{"compound": "Li7TaO6", "space_group": "R3", "system": "In_Li (site 1 of 3), on 1 of 14 sublattice sites", "method": "r2SCAN", "theoretical widest gap near the Fermi level [eV]": 2.249, "theoretical gap between filled and empty levels [eV]": 2.241}
{"compound": "Ga4Al4Te3Se5", "space_group": "P3m1", "system": "neutral Te vacancy (site 1 of 3), 48-atom cell", "method": "HSE06+D3(BJ)", "theoretical widest gap near the Fermi level [eV]": 1.116, "theoretical gap between filled and empty levels [eV]": 1.116}
{"compound": "In3GaTeSe3", "space_group": "Pmn21", "system": "neutral Ga interstitial, 32-atom cell", "method": "rVV10", "theoretical widest gap near the Fermi level [eV]": 0.234, "theoretical gap between filled and empty levels [eV]": 0.000}
{"compound": "Hf3Zr2S9Se", "space_group": "P3m1", "method": "HSE06+D3(BJ)", "theoretical widest gap near the Fermi level [eV]": 1.156, "theoretical gap between filled and empty levels [eV]": 1.156}
{"compound": "kesterite Cu2ZnGeTe4", "method": "HSE06", "remark": "doubtful", "theoretical widest gap near the Fermi level [eV]": 0.729}
{"compound": "ZnSb2", "space_group": "P43212", "system": "Al_Zn, on 1 of 8 sublattice sites", "method": "HSE06", "remark": "doubtful", "theoretical widest gap near the Fermi level [eV]": 0.860}
{"compound": "Cs2AuBi", "space_group": "Cmcm", "method": "BEEF-vdW", "theoretical widest gap near the Fermi level [eV]": 0.868, "theoretical gap between filled and empty levels [eV]": 0.868}
{"compound": "Rb2CaThSe4", "space_group": "P2/m", "system": "Gd_Th, on 1 of 4 sublattice sites", "method": "HSE06", "theoretical widest gap near the Fermi level [eV]": 2.664, "theoretical gap between filled and empty levels [eV]": 0.000, "net spin moment of the cell [μB]": 6, "largest spin moment on one atom [μB]": 6.877}
{"compound": "Sr2HFCl2", "space_group": "P-4m2", "system": "Va_Sr^{×}, calculated in a cell of 24 atoms", "method": "DD-RSH-CAM", "theoretical widest gap near the Fermi level [eV]": 4.456, "theoretical gap between filled and empty levels [eV]": 4.456, "net spin moment of the cell [μB]": 2, "largest spin moment on one atom [μB]": 0.856}
{"compound": "2H-ZnS", "system": "Cr_Zn, 12.5% Cr doping", "method": "HSE06", "remark": "doubtful", "theoretical widest gap near the Fermi level [eV]": 1.613, "experiment": "undoped ZnS (2H, P63mc): band gap 3.91 eV (2 K, gap at Gamma)"}
{"compound": "Zr3Pd4Sb4", "space_group": "I-42m", "system": "Sb_i^{×}, calculated in a cell of 33 atoms", "method": "r2SCAN", "theoretical widest gap near the Fermi level [eV]": 0.662, "theoretical gap between filled and empty levels [eV]": 0.000}
{"compound": "AgCrP2S6", "space_group": "P2/c", "system": "Cd_Ag, on 1 of 4 sublattice sites", "method": "r2SCAN+rVV10", "remark": "not the ground state", "theoretical widest gap near the Fermi level [eV]": 1.181, "theoretical gap between filled and empty levels [eV]": 0.000, "experiment": "undoped AgCrP2S6 (P2/c): optical gap 1.32 eV (300 K, absorption onset from transmission and reflection)"}